Simulation summary

## C2H8FN4O4P (space group #9), -1.6% uniaxial deformation along [001]
LDA results
theoretical bandgap: 5.04 eV

## Ag3GeF7 (space group #160)
BEEF-vdW results
median photon energy hν for optical transitions: 8.976 eV

## Co2Cu3In5 (space group #156)
r2SCAN results
electron spin polarization in an energy window around E_F: -29.62 %
largest single-site spin moment (m_max): 1.495 μ_B

## V11Ir (space group #71)
LDA results
average DOS within approximately ±0.4 eV of the Fermi level: 1.253 states/eV per atom

## C4H12F4O2Se2Sn2 (space group #2), -1.2% uniaxial deformation along [100]
HSE06+BSE results
binding energy of the lowest Q = 0 exciton: 1.686 eV
energy of the lowest optically active exciton: 3.352 eV
refractive index at λ = 589 nm from the Bethe–Salpeter equation: 1.936

## La8IrRuZn6 (space group Cmmm), at 2 GPa
r2SCAN results
theoretical bandgap: 0.00 eV

## Fe2TeSeS2 (space group #6), under 8 GPa
r2SCAN results
average DOS within approximately ±0.2 eV of the Fermi level: 0.085 states/eV per atom

## La2Sn2O7 pyrochlore, +3% uniaxial deformation along [110]
r2SCAN results
cell volume per atom: 14.2 Å³/atom

## C6H4Br2O2S (space group #7), under biaxial strain of +1% in the (001) plane
DD-r2SCANH results
theoretical bandgap: 5.60 eV

## MgSiCl6 (space group #148)
r2SCAN results
ΔH_f: -1.43 eV per atom

## NaLaZr2O6 (space group #146)
PBEsol results
cell volume per atom: 13.5 Å³/atom

## γ-MoNi3, under biaxial strain of -1.2% in the (010) plane
r2SCAN results
average DOS within approximately ±0.2 eV of the Fermi level: 0.813 states/eV per atom
ΔE vs. the undeformed cell: 5.029 meV atom⁻¹
average in-plane normal stress (+ tensile, − compressive): -5.765 GPa

## Sc3Au2Hg (space group #123)
HSE12s results
theoretical bandgap: 0.00 eV

## Al4Ti3O12 (space group #148)
HSE06 results
ΔH_f: -3.15 eV per atom

## CoAuCu4Sn6 (space group P-3m1), at 5 GPa
LDA results
average DOS within approximately ±0.4 eV of the Fermi level: 0.422 states/eV per atom

## Mo2As3 (space group #12), under biaxial strain of +1.6% in the (001) plane
r2SCAN results
unit-cell edge length a: 13.62 Å
b lattice parameter: 3.326 Å
unit-cell parameter c: 9.686 Å
D_calc: 7.750 g/cm³
⟨d_NN⟩: 2.514 Å
shortest bond length from Mo to its first coordination sphere: 2.522 Å
measured: Mo2As3 (C2/m): b = 3.235, c = 9.643 Å (quoted from ICSD 43184, on the paper's own axes)